Within PBEsol, substitutional iodine on the tellurium site (site 1 of 2) in ordered HgS0.4Te0.6 in F222, #22 (1 in 9) is found to have a ΔE_sub of -0.06 eV. Within LDA, a neutral oxygen monovacancy (site 3 of 4) in Sc3GaO6 in Cmc2_1, #36 (40-atom cell, from the pure elements) (remark: doubtful: it includes the strain energy of another functional's geometry) is found to have a formation energy E_f of 6.81 eV. Within HISS, a neutral cadmium monovacancy (next to 4 S) in ordered Cd0.4Zn0.6S0.6Se0.4 in Imm2, #44 (30-atom cell) (remark: doubtful: the run may have ended in a false, metastable or unconverged electronic or spin state) is found to have a theoretical widest DOS gap near the Fermi level E_F of 2.474 eV, a theoretical highest occupied to lowest unoccupied eigenvalue gap of 0.000 eV, a total spin magnetic moment of the cell of 2 μ_B and a largest single-site spin moment (m_max) of 0.307 μ_B. Within r2SCAN, substitutional polonium on the selenium site (next to 1 Be) in MgBeSe2 in Cm, #8 (1 in 24) is found to have a ΔE_sub of 2.02 eV. FePt2Au in P4/mmm, #123 was studied in PBEsol, where its V/N equals 14.7 Å3/atom. Within PBEsol, the (101) face of SrRhGa in P4/nmm, #129 (15.0 Å film) is found to have a surface energy γ of 1.07 J m⁻². ZrTi6N7 in I4/mmm, #139 was studied in BEEF-vdW, where its E_form equals -1.63 eV per atom. A neutral fluorine monovacancy in Na2IrF6 in P-31m, #162 (27-atom cell, from the pure elements) was studied in HSE06 (remark: doubtful: it includes the strain energy of another functional's geometry), where its formation energy E_f equals 4.07 eV. CuInTe2 in Pmn2_1, #31 was studied in r2SCAN, where its V/N equals 30.4 Å3/atom. Experiment gives CuInTe2 (I-42d) a volume of 29.33 Å³/atom (diffraction). Within HSE06, the (010) face of ordered Cd0.25Zn0.75S in Cm, #8 (7.7 Å film) is found to have an E_vac − E_CBM of 3.37 eV. Si substituting for O in rutile VO2 in P42/mnm (1 in 16) was studied in HSE06, where its total spin magnetic moment of the cell equals 12 μ_B and its largest single-site spin moment (m_max) equals 1.832 μ_B. A neutral N interstitial in Y2Sc5GaN8 in C222 (32-atom cell) was studied in r2SCAN, where its total spin magnetic moment of the cell equals 1 μ_B. ordered Cd0.5Hg0.5S0.5Se0.5 in Pmn2_1, #31 was studied in HSE06, where its theoretical widest DOS gap near the Fermi level E_F equals 0.886 eV and its theoretical highest occupied to lowest unoccupied eigenvalue gap equals 0.886 eV. The (010) face of Rh5Cu in C2/m, #12 (7.5 Å film) was studied in BLYP (remark: doubtful: it includes the strain energy of another functional's geometry), where its surface energy γ equals 1.54 J m⁻². Within vdW-DF-cx, a neutral Al vacancy in LiAlO2 in I41/amd (40-atom cell, from the pure elements) (remark: doubtful: it includes the strain energy of another functional's geometry) is found to have a formation energy E_f of 12.02 eV. Within HSE06, Nb6Mo5Co in Immm, #71 is found to have a theoretical energy band gap of 0.00 eV.